Calculated properties

- MnS (I-4m2), +2% biaxial strain in the (001) plane: DFT (PBE) cell length a 3.996 Å, c-axis lattice parameter 5.243 Å, density ρ 3.451 g/cm³, ⟨dNN⟩ 2.389 Å, d_min(S–first shell) 2.389 Å, longest S bond length in the first coordination shell 2.389 Å; vs measured: unstrained MnS (Fm-3m): density = 4 g/cm³
- tetragonal Ru2Co2PtAl5 (P4mm), +2.4% strain along the [001] axis, no transverse cell relaxation: MACE-MPA-0 (machine-learned potential) strain energy per atom 6.725 meV/atom, uniaxial stress σ (positive in tension) 6.568 GPa
- monoclinic SrSn2O3 (P2_1/m): DFT (PBE) formation enthalpy -1.74 eV per atom
- hexagonal InSb (P6_3/mmc): revTPSS volume 27.7 A^3/atom; vs measured: InSb (F-43m): volume = 33.85 Å³/atom (diffraction)
- cubic TaAg3 (Pm-3m), ε_[111] = -1.5%, uniaxial: LAK density of states N(E) averaged over approximately EF ± 0.2 eV 1.623 states/eV per atom
- monoclinic CuNi2O3 (C2/m), ε_[001] = -2.4%, uniaxial: SevenNet-l3i5 (machine-learned potential) strain energy per atom 3.091 meV/atom, uniaxial stress σ (positive in tension) -4.240 GPa
- monoclinic NbW3S4Se4 (Pm), ε_[010] = +0.75%, uniaxial: r2SCAN+D3(BJ) volume 19.7 A^3/atom
- InGa2P3 (I-4m2): DFT (r2SCAN) electron band mass 0.13 m0
- inverse perovskite LiSrH3 (Pm-3m): DFT (LDA) volume 10.1 A^3/atom
- galena (PbS), (001) biaxial strain, ε = +0.5%: PET-OMat-S (machine-learned potential) strain energy per atom 0.531 meV/atom, mean in-plane stress (negative in compression) 0.622 GPa
- C, sheet, -2% uniaxial strain in its plane, at right angles to a shortest lattice vector: DFT (PBE) strain energy per atom 11.71 meV/atom, uniaxial stress (tension positive) -7.117 N/m
- trigonal ZrRe2O8 (P-3m1): DFT (LDA) density of states N(E) averaged over approximately EF ± 0.4 eV 0.376 states/eV per atom
- rhombohedral Na2HCl (R-3m), (0001) biaxial strain, ε = +2%: HSE06@PBE calculated minimum vertical band gap 5.057 eV
- monoclinic Cd3HgZn2S6 (Cm), ε_[100] = +2.4%, uniaxial: Stillinger-Weber (force field) strain energy per atom 3.402 meV/atom, uniaxial stress σ (positive in tension) 2.063 GPa
- tetragonal HfTiO4 (I-4m2), (110) biaxial strain, ε = +1%: DFT (LDA) (remark: doubtful) directionally averaged hole effective mass (harmonic mean) 2.540 m0
- trigonal ZrSiC2 (P3m1), P3m1 ordered phase, 38% dissimilar pairs: HSE06@PBE calculated bandgap 1.72 eV